Calculated properties

Within PET-MAD-S 1.6 (machine-learned potential), orthorhombic FrNa2P in Pmmn, No. 59 is found to have a mean atomic volume of 32.2 Å³/atom.

tetragonal MgIr8 in I4/mmm, No. 139 was studied in SevenNet-0 (machine-learned potential), where its mean atomic volume equals 14.9 Å³/atom.

Within DFT (PBEsol), orthorhombic Pd8CuSi2 in Immm, No. 71 is found to have a mean atomic volume of 14.0 Å³/atom.

monoclinic Mg2La8In in C2/m, No. 12 was studied in DFT (PBEsol), where its mean atomic volume equals 32.1 Å³/atom.

Within HISS, monoclinic Na6CrFeSi2C2O14 in Pm, No. 6 (remark: not the ground state) is found to have a mean atomic volume of 11.5 Å³/atom.

TlGaO2 in Ima2 was studied in r2SCAN meta-GGA, where its mean atomic volume equals 15.7 Å³/atom.

Within PET-MAD-S 1.6 (machine-learned potential), Rb2CdFCl3 in Immm is found to have a mean atomic volume of 27.5 Å³/atom.

Within r2SCAN+rVV10, monoclinic lead(II) zirconate in P2_1/c, No. 14 is found to have a mean atomic volume of 14.8 Å³/atom. Measurements on PbZrO3 (Pbam) find a volume of 14.25 Å³/atom (300 K, diffraction).

monoclinic Na4LiRuO4 in C2, No. 5 was studied in DFT (PBEsol), where its mean atomic volume equals 13.4 Å³/atom.

GaAl3BAs5 in Imm2 was studied in PET-OMat-S (machine-learned potential), where its mean atomic volume equals 21.5 Å³/atom.

Y3Cu4Si4 in Immm was studied in SevenNet-0 (machine-learned potential), where its mean atomic volume equals 16.9 Å³/atom.

Within PET-MAD-S 1.6 (machine-learned potential), LaAu2Zn2 in I4/mmm is found to have a mean atomic volume of 20.6 Å³/atom.

triclinic Ag8Cu in P-1, No. 2 was studied in EAM (force field), where its mean atomic volume equals 16.6 Å³/atom.

rhombohedral Cu2NbVO6 in R3, No. 146 was studied in DFT (PBEsol), where its mean atomic volume equals 10.4 Å³/atom.

tetragonal KAg2VO4 in I-42m, No. 121 was studied in r2SCAN meta-GGA, where its mean atomic volume equals 15.2 Å³/atom.

tetragonal Cs2La2Bi2Se in I4/mmm, No. 139 was studied in r2SCAN meta-GGA, where its mean atomic volume equals 46.3 Å³/atom.

Within r2SCAN+rVV10, Hf2TiS5Se in Cm is found to have a mean atomic volume of 21.9 Å³/atom.

Within DFT (PBEsol), orthorhombic Cu5Au3In in Imm2, No. 44 is found to have a mean atomic volume of 14.4 Å³/atom.

Within r2SCAN+D3(BJ)-ATM, orthorhombic In2TeMoO8 in Cmmm, No. 65 is found to have a mean atomic volume of 12.2 Å³/atom.

rhombohedral LaPd3RhHg in R3m, No. 160 was studied in revTPSS, where its mean atomic volume equals 18.0 Å³/atom.

rhombohedral ordered Cd0.2Zn0.8Se0.4Te0.6 in R3m, No. 160 was studied in PET-OMat-S (machine-learned potential), where its mean atomic volume equals 28.4 Å³/atom.

Within DFT (PBEsol), orthorhombic Sc4AsBi3 in Cmmm, No. 65 is found to have a mean atomic volume of 24.5 Å³/atom.

Within r2SCAN meta-GGA, orthorhombic ScRhGe in Pnma, No. 62 is found to have a mean atomic volume of 16.6 Å³/atom.

Within rVV10, orthorhombic AgS2 in Fmmm, No. 69 is found to have a mean atomic volume of 21.5 Å³/atom.

D022 MoNi3 in I4/mmm was studied in DFT (PBEsol), where its mean atomic volume equals 11.4 Å³/atom. In experiments on MoNi3 (Pmmn), the volume is 11.90 Å³/atom (diffraction).

tetragonal Nb5Pt4Cu in P4/mmm, No. 123 was studied in DFT (PBEsol), where its mean atomic volume equals 15.6 Å³/atom.

Within r2SCAN meta-GGA, Ta5WSn2 in P-4m2 is found to have a mean atomic volume of 18.2 Å³/atom.

Within MACE-MPA-0 (machine-learned potential), rhombohedral MnCo3 in R-3m, No. 166 is found to have a mean atomic volume of 11.2 Å³/atom.

rhombohedral potassium metaniobate was studied in r2SCAN meta-GGA, where its mean atomic volume equals 13.0 Å³/atom. Experimentally, KNbO3 (P4mm) has a volume of 12.98 Å³/atom (diffraction).

Within HSE06 hybrid DFT, orthorhombic ordered Cd0.8Hg0.2Se0.2Te0.8 in Imm2, No. 44 is found to have a mean atomic volume of 34.1 Å³/atom.

RbAlSe2 in Ama2 was studied in HSE06 hybrid DFT, where its mean atomic volume equals 36.6 Å³/atom.

PtPd2Ag6 in C2/m was studied in EAM (force field), where its mean atomic volume equals 15.9 Å³/atom.